First-principles data

CoAlCrBSe6 in P-31m / r2SCAN+rVV10 / volumetric mass density 5.58 g cm⁻³ / energy relative to competing phases 226 meV atom⁻¹ / crystal binding energy relative to isolated atoms 3.90 eV per atom / DOS at the Fermi level 0.27 per eV per atom
orthorhombic Ga in Immm / r²SCAN / volumetric mass density 5.71 g cm⁻³ / crystal binding energy relative to isolated atoms 2.80 eV per atom / DOS at the Fermi level 0.275 per eV per atom; vs experimental value: Ga (Cmce): density = 5.9037 g/cm³ (302.9 K, solid at the melting point), cohesive energy = 2.78 eV per atom
orthorhombic Ba3Sr2(BO3)3Cl in C222_1, NSP calculation / r²SCAN / E_f -3.06 eV per atom
hexagonal ZnZrTe3 in P6_3/mmc / r2SCAN+rVV10 / volume 32.6 Å3/atom
orthorhombic NiSi2O5 in Pbcn / r2SCAN+U / volumetric mass density 3.45 g cm⁻³ / energy relative to competing phases 39 meV atom⁻¹
monoclinic In3SbS4 in P2_1/m / r2SCAN+rVV10 / volumetric mass density 4.66 g cm⁻³ / energy relative to competing phases 47 meV atom⁻¹ / crystal binding energy relative to isolated atoms 3.50 eV per atom
tetragonal AgBe2InTe4 in I-4 / r2SCAN+rVV10 / magnetic moment 0.00 μB per atom
tetragonal Y2Mn2O3S2 in I-4m2 / r²SCAN / theoretical VBM–CBM gap 2.30 eV
SrLa3SbSe4 in R3 / r2SCAN+rVV10 / magnetic moment 0.00 μB per atom
Sr2Cu2O5 in Pbam / r²SCAN / modulus of rigidity 66 GPa / E 167 GPa
fergusonite LaNbO4 in C2/c / r²SCAN / E_f -3.42 eV per atom
FeCo2Rh2 in P4/m, (111) surface / r²SCAN (remark: perhaps lowered by a distortion) / surface formation energy 2.26 J m⁻²
rhombohedral Sr2SBr2 in R-3m / r2SCAN+rVV10 / volume 32.4 Å3/atom
monoclinic ZrNb2O7 in P2_1/c / r2SCAN+rVV10 / volumetric mass density 5.45 g cm⁻³ / energy relative to competing phases 13 meV atom⁻¹ / crystal binding energy relative to isolated atoms 7.13 eV per atom
cubic Nb5Fe3 in Im-3m / r²SCAN / magnetic moment 0.47 μB per atom
zinc-blende LiI / r²SCAN / volume 32.9 Å3/atom; vs experimental value: LiI (Fm-3m): volume = 27.00 Å³/atom (diffraction)